{"compound": "chalcocyanite (CuSO4)", "method": "HSEsol", "unit cell dimension a [Å]": 8.320, "b-axis lattice constant [Å]": 6.634, "unit cell dimension c [Å]": 4.845, "measured": "a = 8.396, b = 6.676, c = 4.827 Å (100 K, diffraction, on the paper's own axes)"}